Simulation summary

Crystal & Space group & System & Method & Remark & Result & experiment \\
\hline
O & Cmme & - & rVV10 & - & bulk modulus 16 GPa & O2 (solid): bulk modulus = 3.6 GPa (7 K) \\
K$_{3}$AuS$_{2}$ & R32, #155 & - & DFT-PBEsol & without LO-TO splitting & highest zone-center phonon 348 cm⁻¹ & - \\
Ca3Nb2O8 & R-3m & - & DFT (LDA) & - & electron effective mass 0.47 electron masses & - \\
BaAg$_{2}$GeSe$_{4}$ & I$\bar{4}$2m, #121 & - & DFT-HSE06 & - & volume 27.1 Å³ per atom & BaAg2GeSe4 (I222): volume = 26.44 Å³/atom (diffraction) \\
ordered In$_{0.875}$Ga$_{0.125}$Se$_{0.625}$S$_{0.375}$ & P3m1, #156 & pressure: 1.5 GPa & r²SCAN+D3(BJ) & - & volume 26.5 Å³ per atom & - \\
ordered HgSe$_{0.75}$S$_{0.25}$ & P$\bar{1}$, #2 & - & r²SCAN+D3(BJ) & - & onset of strong absorption (10 per μm) 2.586 eV; refractive index at 589 nm 3.425; extinction coefficient at 589 nm 0.183; refractive index at 193 nm 1.156; extinction coefficient at 193 nm 1.947 & - \\
Rb$_{2}$CdGeSe$_{4}$ & I$\bar{4}$, #82 & in the K$_{2}$CdGeSe$_{4}$ lattice & GW (G₀W₀@r²SCAN) & - & calculated band gap 3.15 eV & - \\
Co2FeAl4 & I4mm & - & DFT-PBEsol & - & formation energy -0.28 eV per atom & - \\
TiRuCu & Cmcm, #63 & - & DFT-PBEsol & - & volume 13.3 Å³ per atom & - \\
C$_{6}$H$_{3}$I$_{2}$NO$_{3}$ & P$\bar{1}$, #2 & - & N12-SX & - & calculated band gap 2.62 eV & - \\
LaLuSc$_{2}$Se$_{6}$ & P3m1, #156 & - & DFT-PBEsol & doubtful: the cell's symmetry or starting geometry may have kept it from a lower structure & electron effective mass 0.46 electron masses & - \\
aluminium monotelluride (AlTe) & C2/m, #12 & in the GaTe lattice & DFT-r2SCAN & doubtful & electron effective mass 0.46 electron masses & - \\
Zr2Mn6B & Fm-3m & spins up-up-down & AM05 & - & largest spin moment on one atom 1.605 μB & - \\
CaCrF$_{6}$ & R$\bar{3}$m, #166 & in the SrCrF$_{6}$ lattice & optB88-vdW+U & - & density of states within about 0.2 eV of the Fermi level 0.518 states/eV per atom; spin polarisation near the Fermi level 100 %; largest spin moment on one atom 2.191 μB & - \\
ordered Cd$_{0.25}$Hg$_{0.25}$Zn$_{0.5}$Te & Pm, #6 & - & DFT-r2SCAN & - & lowest optical phonon at the zone centre (negative if imaginary) 22.83 cm⁻¹ & - \\
TlFeCl$_{6}$ & R$\bar{3}$, #148 & - & DFT-r2SCAN & doubtful & electron effective mass 1.23 electron masses & - \\
C$_{2}$H$_{5}$Cl & P2$_{1}$/c, #14 & pressure: 2 GPa & rVV10 & without LO-TO splitting & highest zone-center phonon 3106 cm⁻¹ & - \\
TaRuCo$_{2}$ & I4/mmm, #139 & - & SevenNet-0 (machine-learned potential) & - & formation energy -0.18 eV per atom & - \\
Föppl-structure dilithium peroxide & - & (10$\bar{1}$0) biaxial strain, ε = -3% & DFT-HSE06 & - & volume 7.6 Å³ per atom & unstrained LiO (P63/mmc): volume = 8.47 Å³/atom (diffraction) \\
VPt$_{2}$S$_{2}$Se$_{4}$ & P3m1, #156 & antiferromagnetic order between adjacent (0001) planes & r²SCAN+D3(BJ) & - & volume 20.0 Å³ per atom & - \\
Ru3Rh4Co & Amm2 & - & SevenNet-l3i5 (machine-learned potential) & - & shear modulus (Hill average) 84.63 GPa; Young's modulus (Hill average) 228.8 GPa; Poisson's ratio (Hill average) 0.352; longitudinal speed of sound in a polycrystal 5.630 km/s; transverse speed of sound in a polycrystal 2.691 km/s; elastic Debye temperature 376.1 K & - \\
ordered Hf$_{0.5}$Zr$_{0.25}$Ti$_{0.25}$Si & Pm, #6 & [100] axis strained by -4.5%, remaining dimensions unchanged & DFT-r2SCAN & - & mean distance to the nearest neighbour 2.506 Å; shortest distance from Zr to its first shell of neighbours 2.628 Å; longest distance from Zr to its first shell of neighbours 2.832 Å & - \\
C$_{3}$H$_{12}$AlN & R3m, #160 & ε$_{biax}$ = +3.6% in the (11$\bar{2}$0) plane, all other strains zero & r²SCAN+D3(BJ) & - & calculated band gap 5.82 eV & - \\
Au$_{4}$B & R$\bar{3}$m, #166 & (0001) biaxial strain, ε = -2.4% & PET-OMat-S (machine-learned potential) & - & energy relative to the unstrained cell 7.497 meV/atom; mean in-plane stress, positive in tension -2.429 GPa & - \\
calcium dichloride (CaCl$_{2}$) & Pnma, #62 & - & DFT-HSE06 & - & density 2.015 g/cm³; mean distance to the nearest neighbour 2.753 Å; lattice constant a 13.51 Å; lattice constant b 4.151 Å; lattice constant c 6.523 Å; mean distance from the Cl site to its 3 nearest neighbours 2.755 Å & CaCl2 (hydrophilite, Pnnm): density = 2.15 g/cm³ \\
Sr$_{2}$SH$_{2}$ & P$\bar{3}$m1, #164 & - & sX-LDA & - & onset of strong absorption (10 per μm) 3.704 eV; reflectance at 589 nm 12.22 %; refractive index at 589 nm 2.075; extinction coefficient at 589 nm 0.000; refractive index at 193 nm 2.240; extinction coefficient at 193 nm 1.169 & - \\
C$_{16}$H$_{4}$F$_{6}$P$_{2}$Te$_{2}$ & P$\bar{1}$, #2 & - & r²SCAN+D3(BJ) & - & bulk modulus 11 GPa & - \\
Cu2In2SnSb & R3m & - & DFT-r2SCAN & - & formation energy 0.01 eV per atom & - \\
Mg$_{6}$CuGa$_{2}$ & P$\bar{6}$2m, #189 & - & DFT (LDA) & - & volume 18.7 Å³ per atom & - \\
BaLaKS$_{3}$ & Cmcm, #63 & in the BaLaAgS$_{3}$ lattice & DFT-r2SCAN & - & mean distance to the nearest neighbour 2.825 Å; mean distance from the K site to its 4 nearest neighbours 2.763 Å & - \\
La$_{2}$AsTe & P6$_{3}$/mmc, #194 & - & MACE-MPA-0 (machine-learned potential) & - & bulk modulus 55 GPa & - \\
CSe2 & Cmce & - & DFT-HSE06 & - & onset of strong absorption (10 per μm) 3.094 eV; reflectance at 589 nm 19.29 %; refractive index at 589 nm 2.566; extinction coefficient at 589 nm 0.000; refractive index at 193 nm 1.620; extinction coefficient at 193 nm 0.278 & - \\